Simulation summary

Q: What does DFT (r2SCAN) give for Zr<sub>2</sub>CO [R3m, #160]?
A: The volume per atom is 12.8 Å^3/atom.

Task: estimate the DFT (r2SCAN) result for ordered Mg<sub>0.2</sub>Zn<sub>0.8</sub>S<sub>0.6</sub>Te<sub>0.4</sub> [Imm2, #44] (+2% uniaxial strain along [100]).
Answer: volume per atom 23.9 Å^3/atom

Task: estimate the hybrid DFT (HSE06) result for CrSnS<sub>2</sub> [R-3m, #166] (remark: not the ground state).
Answer: volume per atom 21.0 Å^3/atom

Task: estimate the PET-OMat-S (machine-learned potential) result for HgGa<sub>2</sub>PbBr<sub>4</sub> [C2/m, #12].
Answer: volume per atom 34.1 Å^3/atom

Task: estimate the DFT (r2SCAN) result for ordered PbSnSeTe<sub>0.5</sub>S<sub>0.5</sub> [Cm, #8].
Answer: volume per atom 29.3 Å^3/atom

Task: estimate the hybrid DFT (HSE06) result for YScIn<sub>2</sub>N<sub>4</sub> [P4mm, #99] (-1% biaxial strain in the (001) plane).
Answer: volume per atom 12.6 Å^3/atom

Q: What does optB88-vdW give for TaNb2Au6 [R-3m]?
A: The volume per atom is 17.6 Å^3/atom.

Q: What does DFT (PBEsol) give for Y<sub>3</sub>ZnCu<sub>2</sub> [P4/mmm, #123]?
A: The volume per atom is 20.6 Å^3/atom.

Task: estimate the hybrid DFT (HSE06) result for CuAgZnSiSTe<sub>3</sub> [P1, #1] (-0.8% biaxial strain in the (001) plane).
Answer: volume per atom 25.9 Å^3/atom

Q: What does PBEsol+D3(BJ) give for ordered In<sub>0.5</sub>Ga<sub>0.5</sub>S<sub>0.5</sub>Te<sub>0.5</sub> [P3m1, #156]?
A: The volume per atom is 26.0 Å^3/atom.

Q: What does vdW-DF-cx give for Li4IClBr2 [I-4]?
A: The volume per atom is 26.5 Å^3/atom.

In experiments on unstrained ZnO (P63mc), the volume is 11.90 Å³/atom (293 K, diffraction).
Task: estimate the hybrid DFT (HSE06) result for wurtzite ZnO (+1.2% biaxial strain in the (10-10) plane).
Answer: volume per atom 12.1 Å^3/atom

Q: What does HISS+SOC give for Ti<sub>4</sub>PAsBiSb [P2/m, #10] (+3% biaxial strain in the (001) plane)?
A: The volume per atom is 19.3 Å^3/atom.

Task: estimate the r2SCAN+SOC result for BSi<sub>2</sub>As [I-42d, #122] (+0.5% biaxial strain in the (100) plane).
Answer: volume per atom 16.3 Å^3/atom

Q: What does DFT (PBEsol) give for ordered Sc<sub>0.25</sub>In<sub>0.5</sub>Ga<sub>0.25</sub>N [C2/m, #12]?
A: The volume per atom is 11.4 Å^3/atom.

Task: estimate the PET-OMat-S (machine-learned potential) result for Cs<sub>2</sub>MnCl<sub>4</sub>Br<sub>2</sub> [I4/mmm, #139].
Answer: volume per atom 33.9 Å^3/atom

Q: What does DFT-LDA give for YAlF6 [Fm-3m]?
A: The volume per atom is 15.1 Å^3/atom.

Task: estimate the DFT (r2SCAN) result for ordered Zr<sub>4</sub>Hf<sub>0.5</sub>Ti<sub>0.5</sub>Ga [I4/mmm, #139].
Answer: volume per atom 21.3 Å^3/atom

Task: estimate the DFT (PBEsol) result for ordered Mg<sub>0.5</sub>Zn<sub>0.5</sub>O [R-3m, #166] (+0.8% uniaxial strain along [0001]).
Answer: volume per atom 9.6 Å^3/atom

Task: estimate the r2SCAN+rVV10 result for SrAg<sub>2</sub>SiSTe<sub>3</sub> [Cm, #8] (remark: doubtful: it relaxed to a cell whose proportions differ from the given one's by over 8%).
Answer: volume per atom 28.7 Å^3/atom

Task: estimate the HSEsol result for ScGe2 [Cmcm].
Answer: volume per atom 17.7 Å^3/atom

Q: What does DFT (PBEsol) give for In3Ga2N4As [R3m] (+2.25% uniaxial strain along [0001])?
A: The volume per atom is 16.1 Å^3/atom.

Experiment gives H2SO4 (C2/c) at ambient pressure a volume of 11.15 Å³/atom (diffraction).
Task: estimate the rVV10 result for H<sub>2</sub>SO<sub>4</sub> [C2/c, #15] (at 1.5 GPa).
Answer: volume per atom 10.1 Å^3/atom

Q: What does DFT (r2SCAN) give for V<sub>2</sub>Mo [P-3m1, #164]?
A: The volume per atom is 14.0 Å^3/atom.

Q: What does PET-OMAD-S (machine-learned potential) give for TiNb<sub>3</sub> [P4/mmm, #123]?
A: The volume per atom is 17.2 Å^3/atom.

Task: estimate the DFT (PBEsol) result for ScInAlN<sub>3</sub> [P3m1, #156] (+2% biaxial strain in the (0001) plane).
Answer: volume per atom 11.0 Å^3/atom

Task: estimate the DFT (r2SCAN) result for ordered AgIn<sub>0.5</sub>Ga<sub>0.5</sub>Se<sub>0.5</sub>Te<sub>1.5</sub> [P1, #1] (at 6 GPa) (remark: doubtful: this method may have relaxed the cell to another structure than the given one).
Answer: volume per atom 26.8 Å^3/atom

Q: What does PET-OMAD-S (machine-learned potential) give for Ca<sub>4</sub>PbTe<sub>5</sub> [I4/mmm, #139] (at 1 GPa)?
A: The volume per atom is 31.0 Å^3/atom.

Q: What does DFT (PBEsol) give for chalcopyrite CdSiAs<sub>2</sub> (+2% biaxial strain in the (100) plane)?
A: The volume per atom is 24.1 Å^3/atom.

Task: estimate the DFT (r2SCAN) result for ordered Sc<sub>0.4</sub>In<sub>0.4</sub>Al<sub>0.2</sub>N [R-3m, #166] (at 4.5 GPa).
Answer: volume per atom 11.1 Å^3/atom

Task: estimate the optPBE-vdW result for Hf2V3Co [R-3m] (-1% uniaxial strain along [11-20]).
Answer: volume per atom 15.6 Å^3/atom

In experiments on unstrained TiN (Fm-3m), the volume is 9.51 Å³/atom (diffraction).
Task: estimate the DFT (r2SCAN) result for rock-salt TiN [Fm-3m] (-2% biaxial strain in the (111) plane).
Answer: volume per atom 9.2 Å^3/atom